| compound | symmetry | measured | functional | result |
|---|---|---|---|---|
| BaHfSe3 | Pnma | - | r²SCAN+rVV10 | energy to give off solid Se 2.10 eV per Se atom; mass that the first step gives off as Se 10.7 % |
| Sr2AlNbO6 | Fm-3m | - | derived from the RPA on formation and cohesion (on PBEsol's orbitals) | formation energy per O atom by the RPA -5.40 eV |
| Li2CaCr2F8 | P422, tetragonal | - | r²SCAN+U | density 3.36 g/cm³ |
| magnesium manganite (MgMn2O4) | Imma, orthorhombic | MgMn2O4 (I41/amd): volume 10.88 Å³/atom (diffraction) | r²SCAN+U | volume 10.6 Å³/atom |
| PbV3O6(PO4) | P21/c, monoclinic | - | r²SCAN+U | volume 13.2 Å³/atom |
| Cs2ZrCl6 | Fm-3m | volume 31.50 Å³/atom (diffraction) | PBE | volume 34.6 Å³/atom |
| MgTi2Tl | P4/mmm, tetragonal | - | r2SCAN | density 7.01 g/cm³; cohesive energy 3.33 eV/atom; states at Fermi level 0.30 per eV per atom |
| strontium cyanamide (SrCN2) | I4/mcm, tetragonal | SrCN2 (R-3m): volume 17.12 Å³/atom (293 K, diffraction) | HSEsol | volume 13.5 Å³/atom |